DFT results

| formula | space group | system | method | result | experiment |
|---|---|---|---|---|---|
| Na | Im-3m | - | DFT (PBEsol) | lattice constant a 4.172 Å; density 1.051 g/cm^3; average nearest-neighbor distance ⟨dNN⟩ 3.613 Å; minimum Na–neighbor distance d_min 3.613 Å | a = 4.225 Å (bcc, at low temperature), density = 0.97 g/cm³ (β, bcc, 293 K) |
| hcp Cd | - | at a pressure of 1 GPa | r2SCAN meta-GGA | lattice constant a 2.952 Å; c lattice constant 5.724 Å; density 8.644 g/cm^3; average nearest-neighbor distance ⟨dNN⟩ 2.952 Å; shortest Cd–neighbor distance in the first coordination shell 2.952 Å; distance from cadmium to the furthest atom in its first coordination sphere 3.331 Å | Cd (P63/mmc) at ambient pressure: density = 8.64 g/cm³ (given as specific gravity); Cd (hcp, P63/mmc) at ambient pressure: a = 2.98, c = 5.62 Å (298 K) |
| ordered Ge0.5Si0.5C | #160 | - | DFT (PBEsol) | lattice constant a 3.148 Å; c lattice constant 16.15 Å; density 4.482 g/cm^3; average nearest-neighbor distance ⟨dNN⟩ 1.765 Å; shortest Ge–neighbor distance in the first coordination shell 1.967 Å; distance from germanium to the furthest atom in its first coordination sphere 1.967 Å | - |
| C1 Y2 | #166 | - | DFT (PBEsol) | lattice constant a 3.562 Å; c lattice constant 18.27 Å; density 4.710 g/cm^3; average nearest-neighbor distance ⟨dNN⟩ 2.453 Å; shortest Y–neighbor distance in the first coordination shell 2.453 Å; distance from yttrium to the furthest atom in its first coordination sphere 2.453 Å | a = 3.625, c = 17.964 Å (diffraction) |
| Ag1 In1 Sn1 | #160 | - | r2SCAN meta-GGA | lattice constant a 3.385 Å; c lattice constant 21.26 Å; density 8.062 g/cm^3; average nearest-neighbor distance ⟨dNN⟩ 2.952 Å | - |
| rock-salt LiBr | Fm-3m | - | DFT (PBEsol) | lattice constant a 5.410 Å; density 3.642 g/cm^3; average nearest-neighbor distance ⟨dNN⟩ 2.705 Å; average bond length from Li to its 6 closest atoms 2.705 Å | a = 5.42 Å (fcc, 0 K, extrapolated from room temperature to static limit, zero-point motion removed), density = 3.47 g/cm³ (rock salt, 295 K, X-ray density) |
| ordered Cd0.5Hg0.5S | #156 | at a pressure of 6 GPa | DFT (PBEsol) | lattice constant a 4.036 Å; c lattice constant 6.571 Å; density 6.756 g/cm^3; average nearest-neighbor distance ⟨dNN⟩ 2.465 Å; shortest S–neighbor distance in the first coordination shell 2.459 Å; distance from sulfur to the furthest atom in its first coordination sphere 2.480 Å | - |
| alpha-BeO | - | -0.5% biaxial strain parallel to (0001) | DFT (PBEsol) | lattice constant a 2.681 Å; c lattice constant 4.384 Å; density 3.043 g/cm^3; average nearest-neighbor distance ⟨dNN⟩ 1.639 Å; shortest O–neighbor distance in the first coordination shell 1.639 Å; distance from oxygen to the furthest atom in its first coordination sphere 1.653 Å | unstrained BeO (P63mc): density = 3.01 g/cm³ (theoretical density); unstrained BeO (wurtzite, P63mc): a = 2.698, c = 4.376 Å |
| ordered Ge0.25Si0.75 | #115 | - | r2SCAN meta-GGA | lattice constant a 3.883 Å; c lattice constant 5.490 Å; density 3.148 g/cm^3; average nearest-neighbor distance ⟨dNN⟩ 2.370 Å | - |
| N3 Rb1 | #123 | at a pressure of 8 GPa | r2SCAN meta-GGA | lattice constant a 3.373 Å; c lattice constant 5.485 Å; density 3.393 g/cm^3; average nearest-neighbor distance ⟨dNN⟩ 1.595 Å; shortest Rb–neighbor distance in the first coordination shell 2.854 Å; distance from rubidium to the furthest atom in its first coordination sphere 2.854 Å | N3 Rb1 (tetragonal F5_2, I4/mcm) at ambient pressure: density = 2.787 g/cm³ |
| ordered AlP0.5As0.5 | #115 | +3% biaxial strain parallel to (001) | DFT (PBEsol) | lattice constant a 4.059 Å; c lattice constant 5.392 Å; density 2.988 g/cm^3; average nearest-neighbor distance ⟨dNN⟩ 2.423 Å; shortest P–neighbor distance in the first coordination shell 2.409 Å; distance from phosphorus to the furthest atom in its first coordination sphere 2.409 Å | - |
| Al1 Ge1 H1 Sr1 | #156 | -1% biaxial strain parallel to (0001) | DFT (PBEsol) | lattice constant a 4.188 Å; c lattice constant 4.872 Å; density 4.225 g/cm^3; average nearest-neighbor distance ⟨dNN⟩ 2.110 Å; shortest Sr–neighbor distance in the first coordination shell 2.463 Å; distance from strontium to the furthest atom in its first coordination sphere 2.463 Å | unstrained Al1 Ge1 H1 Sr1 (P3m1): a = 4.242 Å (295 K, powder X-ray diffraction) |